Ta₃YN₆ (P2₁/m), P(N) (site 1 of 6), dopant: P, 8.33% by hybrid DFT (HSE06) => computed largest energy gap near the Fermi level 0.242 eV, computed energy separation between the highest filled and lowest empty states 0.242 eV
Sn3Ge5Se5Te3 (Pm), neutral Sn vacancy (next to 2 Se and 1 Te), 32-atom cell by DFT (LDA) => computed largest energy gap near the Fermi level 0.457 eV, computed energy separation between the highest filled and lowest empty states 0.000 eV
SnSiGe2 (Pmc21), neutral Ge-on-Si antisite (site 2 of 2), 32-atom cell by hybrid DFT (HSE06) => computed largest energy gap near the Fermi level 0.278 eV, computed energy separation between the highest filled and lowest empty states 0.278 eV
α-PbO2-type SnO₂ (Pbcn), Au(Sn), dopant: Au, 25% by DSH => computed largest energy gap near the Fermi level 2.711 eV, computed energy separation between the highest filled and lowest empty states 2.711 eV, total magnetization of the cell 1 μ_B, highest spin moment of any atom 0.394 μ_B; vs experiment: SnO2 (Pbcn): band gap = 3.74 eV (film, optical transmission)